[PET-MAD-S 1.6 (machine-learned potential)] Ta3Hg (space group Pm-3n): volume = 18.3 Å³/atom
[EAM (force field)] Co3CuAl2 (space group P3m1), at a pressure of 3 GPa (remark: doubtful: it relaxed to a cell whose proportions differ from the given one's by over 8%): volume = 12.5 Å³/atom
[PET-OMAD-S (machine-learned potential)] wolframite-type InVO4 (space group P2/c), +1.6% biaxial strain in the (001) plane: volume = 11.2 Å³/atom; vs observed: unstrained InVO4 (Cmcm): volume = 13.53 Å³/atom (diffraction)
[DFT-r2SCAN] BaAg2AlSe4 (space group I222): volume = 25.9 Å³/atom
[OFR2] Ru3Co2Al5 (space group R-3m), at a pressure of 12 GPa: volume = 11.8 Å³/atom
[optPBE-vdW] In2Ga5As5Sb2 (space group R3m), at 2 GPa: volume = 26.6 Å³/atom
[SevenNet-0 (machine-learned potential)] Hf3VCo2Ge3 (space group Amm2): volume = 15.7 Å³/atom
[HSE06+D3(BJ)] C2H2N2S2 (space group Pbca): volume = 14.0 Å³/atom; vs observed: volume = 14.53 Å³/atom (296 K, diffraction)
[DFT-r2SCAN] Pb2Zn3S5 (space group R3m): volume = 24.7 Å³/atom
[DFT-r2SCAN] CaAuBi (space group P63/mmc), at a pressure of 2 GPa: volume = 26.2 Å³/atom; vs observed: CaAuBi (F-43m) at ambient pressure: volume = 26.80 Å³/atom (diffraction)
[PET-MAD-S 1.6 (machine-learned potential)] FeSi (space group Pm-3m), (111) in-plane biaxial strain of +0.5%: volume = 10.1 Å³/atom
[SevenNet-0 (machine-learned potential)] Mg2ZnS2Te (space group P3m1): volume = 20.2 Å³/atom
[DFT-r2SCAN] Ni7AgIn4 (space group Imm2), at a pressure of 10 GPa: volume = 13.5 Å³/atom
[HSE06+D3] C12H7NO3 (space group P-1), at a pressure of 3 GPa: volume = 8.6 Å³/atom; vs observed: C12H7NO3 (P-1) at ambient pressure: volume = 10.20 Å³/atom (293 K, diffraction)
[TM] La2PdZnSb2O2 (space group P-4m2): volume = 20.5 Å³/atom
[DFT-r2SCAN] Sc2GeSe (space group C2/c): volume = 20.9 Å³/atom
[vdW-DF-cx] CaAu3Ni2 (space group P6/mmm): volume = 17.9 Å³/atom
[r²SCAN+D3(BJ)] RuO4 (space group C2/c), (001) in-plane biaxial strain of -2%: volume = 14.1 Å³/atom
[DFT-r2SCAN] CuAu5In2 (space group Pmm2): volume = 17.8 Å³/atom
[OFR2] VW7 (space group P4/mmm): volume = 15.4 Å³/atom
[MACE-MPA-0 (machine-learned potential)] TiCr2Pt9 (space group P4/mmm): volume = 15.2 Å³/atom
[r²SCAN+D3(BJ)-ATM] C4H10N2O4 (space group Pccn), (010) in-plane biaxial strain of +2%: volume = 8.6 Å³/atom; vs observed: unstrained C4H10N2O4 (Pccn): volume = 8.60 Å³/atom (293 K, diffraction)
[vdW-DF-cx] WCo4Al (space group F-43m): volume = 11.5 Å³/atom
[DFT-r2SCAN] ScPb2TaO6 (space group P21/c), at 6 GPa: volume = 13.0 Å³/atom
[DFT-r2SCAN] Sn6S2PoTe3 (space group C2/m), +1.5% axial strain in the [010] direction: volume = 30.5 Å³/atom
[MS2] AlB2-type TaB2 (space group P6/mmm), +2.4% axial strain in the [11-20] direction: volume = 9.2 Å³/atom; vs observed: unstrained TaB2 (P6/mmm): volume = 8.93 Å³/atom (diffraction)
[SevenNet-0 (machine-learned potential)] CuFeS2 (space group I-4), +1.5% axial strain in the [001] direction: volume = 18.0 Å³/atom; vs observed: unstrained CuFeS2 (I-42d): volume = 18.22 Å³/atom (diffraction)
[DFT-HSE06] NbCo (space group Pmma): volume = 13.7 Å³/atom
[MACE-MPA-0 (machine-learned potential)] VFe8 (space group I4/mmm), (001) in-plane biaxial strain of -0.75%: volume = 11.9 Å³/atom
[DFT-PBEsol] MnCo2Pb (space group Fm-3m), +1.5% axial strain in the [001] direction: volume = 13.6 Å³/atom
[PET-OMat-S (machine-learned potential)] MnNiSi4 (space group P4/mmm): volume = 13.0 Å³/atom
[DFT-r2SCAN] Pb5Sn2Se2Te5 (space group R3m): volume = 32.5 Å³/atom